Computed values

TPSS run on InBN2 (Pmm2) (remark: doubtful: the gap is so narrow that the bands may be inverted) finished: hole effective mass mh* harmonically averaged over directions = 0.251 m₀
r2SCAN run on ordered Hf0.25Ti0.75N (Cmmm) finished: mean atomic volume = 10.1 Å³ per atom
PBE+D3 run on ordered Cd0.5Hg0.5Br2 (P-4m2), -0.75% biaxial strain parallel to (001) finished: mean atomic volume = 33.5 Å³ per atom
HSE06@PBE run on PbMgSSe (R3m) (remark: doubtful: the step to a band edge, which was taken from another method's bands, may not hold here) finished: calculated bandgap energy = 2.37 eV
PBE+D3 run on Ga4Al4P7As (P3m1), +1% axial strain in the [0001] direction finished: conduction-band effective mass = 0.31 m₀
PBEsol run on YScAl2N4 (Fmmm) finished: heat of formation = -1.46 eV/atom
RPBE run on CaPdBr6 (R-3) (remark: without LO-TO splitting) finished: highest-frequency Γ mode without LO–TO splitting = 210 cm⁻¹
PBEsol run on CsVMo2O8 (P-3m1) finished: mean atomic volume = 18.4 Å³ per atom; vs expt.: volume 18.45 Å³/atom (diffraction)